compound & symmetry & system & theory & remark & result & experiment \\
\hline
Al4TaTi & Cmcm & neutral N at an interstitial site, 36-atom supercell, referenced to the pure elements & MS-PBEl & doubtful: it includes the strain energy of another functional's geometry & formation energy -0.37 eV & - \\
ZnSe (zinc(II) selenide) & P4_2/mnm & - & r²SCAN & - & calculated largest gap near EF 2.009 eV; calculated HOMO-LUMO gap 2.009 eV & ZnSe (F-43m): band gap = 2.6 eV (300 K) \\
rock-salt ZrN & Fm-3m & - & r²SCAN & - & calculated VBM–CBM gap 0.00 eV & band gap = 0 eV (NaCl type, a metal, no gap) \\
TaSi3C4 & Amm2 & neutral Li at an interstitial site, 32-atom supercell, referenced to the pure elements & SevenNet-0 (machine-learned potential) & - & formation energy 0.64 eV & - \\
LaZrNO2 & Pnma & S substituting for N, 1 in 8 & HSE06 & - & calculated largest gap near EF 2.751 eV; calculated HOMO-LUMO gap 0.000 eV & undoped LaZrNO2 (Pnma): band gap = 2.8 eV \\
Cu2HgSnSeTe3 & Cm & Br substituting for Se, 1 in 4 & HSEsol & - & density of electronic states g(E) within roughly 0.4 eV on either side of the Fermi level 0.097 states/eV per atom & - \\
BeCu2Br4 & I-42m & - & LDA & - & hole effective mass (harmonic mean over directions) 1.171 m_e & - \\
ScZrZn2 & Fm-3m & - & LDA & without LO-TO splitting & highest-frequency Γ mode without LO–TO splitting 238 1/cm & - \\
Y2PTe & R-3m & - & PBEsol & - & mean atomic volume 24.9 Å³/atom & - \\
Sr3Ga3Ge2TaO14 & P321 & Ga-site Pb, substituted fraction x = 1/6 & HISS & - & calculated largest gap near EF 2.620 eV; calculated HOMO-LUMO gap 1.510 eV; net spin magnetisation per cell 1 μB; largest on-site spin moment 0.207 μB & - \\
CuAu5Sn4 & I4 & (110) surface, 17.8 Å film & r²SCAN & - & mean nearest-neighbor separation 2.713 Å; vertical distance between the film's topmost and bottommost nuclei 16.42 Å; minimum distance between any two atoms 2.595 Å & - \\
GaYLa2N & P4/mmm & neutral interstitial Y, simulation box of 30 atoms & r²SCAN & doubtful: the cell's symmetry or starting geometry may have kept it from a lower structure & largest atomic shift in the host crystal 0.389 Å & - \\